DFT results

Crystal & Space group & Case & Method & Remark & Result & measured \\
\hline
Cd$_4$Hg$_2$Se$_3$Te$_3$ & P3m1 & neutral native Te interstitial (Te$_\text{i}$), 36-site supercell, all Δμ = 0 relative to the elemental phases & WC & doubtful: it includes the strain energy of another functional's geometry & ΔE$_f$ 1.54 eV & - \\
ordered Al$_{0.5}$Ga$_{0.5}$P$_{0.5}$Sb$_{0.5}$ & Pm & - & r²SCAN & - & conduction-band effective mass 0.17 mₑ & - \\
La-Pt-Pd compound La$_8$PtPd$_5$ & I$\bar{4}$ & neutral Pd vacancy defect (Vac$_\text{Pd}$) (site 1 of 2), 28-site supercell, all Δμ = 0 relative to the elemental phases & r²SCAN & - & ΔE$_f$ 1.78 eV & - \\
ordered Sr$_{1.75}$Ca$_{0.25}$Sb$_{0.5}$As$_{0.5}$ & Imma & long dopant–dopant distance & r²SCAN+SOC & doubtful: it includes the strain energy of another functional's geometry & defect–defect interaction energy (negative if attractive) -0.041 eV & - \\
AgCu$_2$PS$_4$ & Pmn2$_1$ & - & HSE & - & cell length a 7.691 Å; b 6.311 Å; c-axis length 6.206 Å; ρ 4.345 g/cc; ⟨d$_{NN}$⟩ 2.180 Å; average distance d$_{avg}$ from P to the 4 nearest atoms 2.057 Å & a = 7.632, b = 6.292, c = 6.176 Å (single crystal, 293 K, single-crystal X-ray diffraction, on the paper's own axes) \\
ordered Hf$_{0.5}$Ti$_{0.5}$N & R$\bar{3}$m & (11$\bar{2}$0) surface, thickness t = 9.3 Å & HSE & - & theoretical bandgap 0.00 eV & - \\
Ni-Ag-Sn-Bi compound Ni$_3$AgSn$_2$Bi & Cm & (010) surface, thickness t = 6.3 Å & HSE & - & DOS within ~0.2 eV of E$_F$ 0.413 states/eV per atom & - \\
ordered Hg$_{0.2}$Zn$_{0.1}$Cd$_{0.7}$S$_{0.4}$Se$_{0.6}$ & Cm & - & Stillinger-Weber (force field) & - & polycrystalline transverse sound velocity 2.313 km s⁻¹; Θ$_D$ (elastic) 258.6 K & - \\
Y-Ta-Pd compound Y$_2$TaPd$_9$ & P4/mmm & - & OFR2 & - & DOS within ~0.4 eV of E$_F$ 0.200 states/eV per atom & - \\
Sc-Pt-Zn compound ScPt$_2$Zn & P6$_3$/mmc & - & r²SCAN & - & cell volume per atom 17.0 Å³ per atom & - \\
Cs$_3$AlGa$_2$Bi$_3$H$_3$ & R3 & - & r²SCAN & doubtful: two programs disagree under PBEsol & ⟨d$_{NN}$⟩ for Ga 1.628 Å & - \\
Ti-Au compound Ti$_3$Au$_5$ & P4/mmm & (110) surface, thickness t = 12.0 Å & HSE & - & theoretical bandgap 0.00 eV & - \\